Simulation summary

crystal; space group; system; theory; remark; result; measured
tetragonal BiO4Y; I41/amd; -; SOGGA; doubtful: it includes the strain energy of another functional's geometry; formation energy -1.88 eV/atom; -
tetragonal NbPd2Ta; P4/mmm; -; DFT (LDA); -; lowest optical phonon at the zone centre (negative if imaginary) 100.9 cm⁻¹; -
MgGeN2; R-3m; -; PET-MAD-S 1.6 (machine-learned potential); without LO-TO splitting; highest zone-center phonon 986 cm-1; -
orthorhombic BaGePRh2; Fmm2; -; DFT-r2SCAN; -; volume 20.9 Å³/atom; -
rhombohedral Cu5Ru; R32; -; PET-OMAD-S (machine-learned potential); -; volume 11.8 Å³/atom; -
orthorhombic Al4CuPtTi2; Amm2; -; PET-MAD-S 1.6 (machine-learned potential); -; volume 15.5 Å³/atom; -
monoclinic CaPbSn2Te4; P2/m; -; PET-OMAD-S (machine-learned potential); -; bulk modulus 40 GPa; -
trigonal Ba3OS2; P-3m1; +2.4% [1-100] uniaxial strain, lateral dimensions fixed; B1WC; -; theoretical band gap 3.05 eV; -
LiSn2I5; C2; -; DFT-PBEsol; without LO-TO splitting; highest zone-center phonon 223 cm-1; -
cubic CoGaScZn; F-43m; -; DFT-r2SCAN; -; "density 6.947 g/cm³; mean distance to the nearest neighbour 2.647 Å; lattice constant a 6.113 Å; mean distance from the Zn site to its 8 nearest neighbours 2.647 Å"; -
hexagonal Al3Ge2Mg3Zn; P-62m; -; optB88-vdW; doubtful: it includes the strain energy of another functional's geometry; formation energy -0.14 eV/atom; -
orthorhombic selenium(IV) oxide; P212121; -; BEEF-vdW; doubtful: it relaxed to a cell whose proportions differ from the given one's by over 8%; formation energy -0.69 eV/atom; SeO2 (P42/mbc): formation enthalpy = -225 kJ/mol (298 K, Kubaschewski thermochemical tables)